First-principles data

At the LDA level, silicon (remark: without LO-TO splitting) shows a highest zone-center phonon of 512 cm-1. When it is measured, the highest zone-centre phonon is 520 cm⁻¹ (diamond cubic, single crystal, micro-Raman).
According to PBE, lanthanum oxide (P6/mmm) (started as P321) has a volume of 23.3 Å³/atom. As measured, La2O3 (Ia-3) has a volume of 18.62 Å³/atom (diffraction).
According to r2SCAN, Ga2AlPAs2 (I-4m2) (+3% biaxial strain in the (001) plane) has an energy relative to the unstrained cell of 15.09 meV/atom and a mean in-plane stress, positive in tension of 3.538 GPa.
According to MACE-MPA-0 (machine-learned potential), PtCuAl4 (P4/mmm) has an elastic constant C44 of 40.94 GPa.
At the PET-OMat-S (machine-learned potential) level, zinc-blende indium nitride shows a bulk modulus of 120 GPa. Experiment gives InN (wurtzite, P63mc) a bulk modulus of 139 GPa (from measured elastic constants).
At the PBEsol level, a sheet of gallium telluride (on the lattice of GaSe) shows a mean distance to the nearest neighbour of 2.507 Å, a height between the outermost atoms of 5.262 Å and a mean distance from the Te site to its 3 nearest neighbours of 2.591 Å.
According to r²SCAN+D3(BJ), Al2SeS (P-6m2) has a hole mass (harmonic mean over directions) of 0.541 m_e.
At the PBEsol level, WMoB4 (P-3m1) (+2.4% biaxial strain in the (0001) plane) shows a lattice constant a of 3.074 Å, a lattice constant c of 27.52 Å, a density of 9.528 g/cm³, a mean distance to the nearest neighbour of 1.961 Å, a shortest distance from B to its first shell of neighbours of 1.775 Å and a longest distance from B to its first shell of neighbours of 1.895 Å.